First-principles data

DFT (PBEsol) gives the (110) surface of Pb4SnSe5 in I4/mmm (6.1 Å film) a mean distance to the nearest neighbour of 2.766 Å, a distance between the film's outermost nuclei of 2.826 Å and a shortest distance between two atoms of 2.679 Å.

HSE06@PBE predicts that M-YTaO4 in C2/c has a calculated band gap of 6.03 eV. Measurements on it find an optical gap of 5.0 eV (single crystal, absorption edge from Tauc plots of polarized transmittance).

DFT (PBEsol) predicts that a neutral tungsten monovacancy in WTiO4 in P-42_1m, #113 (24-atom simulation cell) has a mean outward shift of the defect site's first shell of neighbours of 0.153 Å and a largest shift of a host atom of 0.322 Å.

PBE0@PBE gives a 2D sheet of boron nitride in P-6m2, #187 (2 layers thick) a calculated band gap of 6.39 eV. In experiments on BN (P-6m2), the optical gap is 5.83 eV (film, 1 layer, UV-vis absorption).

SevenNet-l3i5 (machine-learned potential) predicts that Na3HF2 in C2/m, #12 has a formation energy of -1.88 eV/atom.

rev-vdW-DF2 predicts that RuCuAl4 in I422, #97 has a calculated band gap of 0.00 eV.

MACE-MPA-0 (machine-learned potential) gives the (1 1 0) zinc oxide surface in P4_2/mnm, #136 (13.7 Å slab) a surface energy of 0.88 J/m2.

DFT (PBE) gives Cs4Sb3As3 in Cm a formation energy of -0.42 eV/atom.

DFT (PBE) predicts that zirconium trialuminide in C2/m, #12 has a density of states within about 0.4 eV of the Fermi level of 0.263 states/eV per atom.

DFT (LDA) gives an oxygen-on-nitrogen substitution (site 2 of 5) in Ta2W4CN5 in Cm, #8 (doped with 20% oxygen) a density of states within about 0.4 eV of the Fermi level of 0.339 states/eV per atom.

DFT (PBE) gives the (1 1 0) tungsten digermanide surface in I4/mmm, #139 (4.7 Å slab) a calculated band gap of 0.00 eV.

HSE06@PBE gives a sheet of Ga2TeSe a calculated band gap of 2.41 eV.

PBE+D3 predicts that CsAgF3 perovskite in I4/mcm has a density of states within about 0.4 eV of the Fermi level of 0.260 states/eV per atom.

RPBE predicts that the (11-20) CuTaO3 surface in R-3c, #167 (10.3 Å slab) (remark: doubtful: it includes the strain energy of another functional's geometry) has a surface energy of 0.59 J/m2.

DFT (PBE) gives a neutral tungsten monovacancy (site 3 of 3) in TiW2 in Cmmm, #65 (36-atom simulation cell) a density of states within about 0.4 eV of the Fermi level of 0.977 states/eV per atom.

HSE06@PBE gives a neutral aluminum antisite on the lithium site in alpha-lithium aluminum oxide in R-3m, #166 (64-atom simulation cell) a calculated widest gap near the Fermi level of 5.761 eV and a calculated gap between filled and empty levels of 2.695 eV.

DFT (PBEsol) gives the (0 0 1) Al4GeO8 surface in C2/m, #12 (15.1 Å slab) an electron affinity of 4.60 eV.

vdW-DF-cx gives the (1 1 1) L12-ordered Fe3Pt surface (8.6 Å slab) a calculated band gap of 0.00 eV.

DFT (LDA) gives beta-cobalt a magnetic moment of 1.54 μB/atom. Experimentally, it has a saturation moment per atom of 1.7 μB (close-packed cubic).

HSE06@PBE predicts that B4 magnesium selenide has a calculated smallest direct gap of 3.561 eV. As measured, MgSe (zinc blende, F-43m) has a band gap of 4.05 eV (300 K).

DFT (PBEsol) gives the (1 0 0) CoMnCTe surface in Pmn2_1, #31 (7.4 Å slab) a magnetic moment of 0.59 μB/atom.

hybrid DFT (HSE06) gives the (11-20) CdHgZnSe3 surface in P3m1, #156 (8.6 Å slab) a calculated smallest direct gap of 1.922 eV.

SCAN predicts that a neutral zirconium monovacancy (site 2 of 2) in HfZr2TiN4 in Pmm2, #25 (32-atom host supercell, chemical potentials taken from the elemental phases) (remark: doubtful: it includes the strain energy of another functional's geometry) has a formation energy of 2.96 eV.

HSE06@PBE gives a neutral silver antisite on the gold site in silver tetrafluoroaurate in I4/mcm, #140 (24-atom simulation cell) (remark: doubtful) a calculated widest gap near the Fermi level of 1.579 eV.